Formula; Symmetry; lab value; Method; Remark; Result
MnO₂ (manganese dioxide); #60; MnO2 (rutile, P42/mnm): ordered moment = 2.34 μB (for Mn, neutron scattering); r²SCAN+U; -; "maximum local magnetic moment 2.51 Bohr magnetons; saturation magnetization 0.00 T; lowest energy among non-FM spin configurations, referenced to FM -12.7 meV per magnetic atom"
TlMnO₂; #2; -; r²SCAN+U+rVV10; -; "maximum local magnetic moment 3.29 Bohr magnetons; saturation magnetization 0.00 T; lowest energy among non-FM spin configurations, referenced to FM -41 meV per magnetic atom"
K₃OsO₆; #4; -; r²SCAN; the magnetic order is undecided; "maximum local magnetic moment 0.71 Bohr magnetons; saturation magnetization 0.07 T; lowest energy among non-FM spin configurations, referenced to FM 0.0 meV per magnetic atom"
Ni₃Fe₃O₈; #44; -; r²SCAN; -; "maximum local magnetic moment 3.79 Bohr magnetons; saturation magnetization 0.49 T; lowest energy among non-FM spin configurations, referenced to FM -259 meV per magnetic atom"
Ni2Mn3O8; C2/m; -; r²SCAN+U; -; "maximum local magnetic moment 2.59 Bohr magnetons; saturation magnetization 0.45 T; lowest energy among non-FM spin configurations, referenced to FM -53 meV per magnetic atom"
Fe₂NiRh; #221; -; r²SCAN; -; "maximum local magnetic moment 3.27 Bohr magnetons; saturation magnetization 1.91 T; absolute spin polarisation at the Fermi level 79 %; lowest energy among non-FM spin configurations, referenced to FM 42 meV per magnetic atom"
Na₃Mn₂NiP₃; #67; -; r²SCAN; -; "maximum local magnetic moment 3.46 Bohr magnetons; saturation magnetization 0.00 T; absolute spin polarisation at the Fermi level 0.0 %; lowest energy among non-FM spin configurations, referenced to FM -270 meV per magnetic atom"
RbNaMn2As2; P4/nmm; -; r²SCAN; -; "maximum local magnetic moment 4.04 Bohr magnetons; saturation magnetization 0.00 T; lowest energy among non-FM spin configurations, referenced to FM -400 meV per magnetic atom"
Cs5Cr2Nb3S10; P-6m2; -; r²SCAN+rVV10; the magnetic order is undecided; "maximum local magnetic moment 2.80 Bohr magnetons; saturation magnetization 0.16 T; absolute spin polarisation at the Fermi level 52 %; lowest energy among non-FM spin configurations, referenced to FM 0.0 meV per magnetic atom"
MgMn3Fe3SiP3; P-6m2; -; GGA-PBE; -; "maximum local magnetic moment 2.12 Bohr magnetons; saturation magnetization 0.76 T; absolute spin polarisation at the Fermi level 8 %; lowest energy among non-FM spin configurations, referenced to FM 11 meV per magnetic atom"
TaFeCoSi; #216; -; r²SCAN; -; "maximum local magnetic moment 1.23 Bohr magnetons; saturation magnetization 0.47 T; absolute spin polarisation at the Fermi level 100 %; lowest energy among non-FM spin configurations, referenced to FM 116 meV per magnetic atom"
MgVO₂; #166; -; r²SCAN+rVV10; -; "maximum local magnetic moment 2.07 Bohr magnetons; saturation magnetization 0.00 T; lowest energy among non-FM spin configurations, referenced to FM -358 meV per magnetic atom"
FeRhF₈; #12; -; r²SCAN+U; -; "maximum local magnetic moment 3.77 Bohr magnetons; saturation magnetization 0.27 T; lowest energy among non-FM spin configurations, referenced to FM -51 meV per magnetic atom"
NiV₂S₄; #227; -; r²SCAN; -; "maximum local magnetic moment 1.51 Bohr magnetons; saturation magnetization 0.20 T; absolute spin polarisation at the Fermi level 95 %"
Li₃Al₂VO₆; #12; -; r²SCAN+U; -; "maximum local magnetic moment 1.53 Bohr magnetons; saturation magnetization 0.00 T; lowest energy among non-FM spin configurations, referenced to FM -3 meV per magnetic atom"
LuCo5; P6/mmm; -; GGA-PBE; -; "maximum local magnetic moment 1.60 Bohr magnetons; saturation magnetization 1.04 T; absolute spin polarisation at the Fermi level 82 %; lowest energy among non-FM spin configurations, referenced to FM 70 meV per magnetic atom"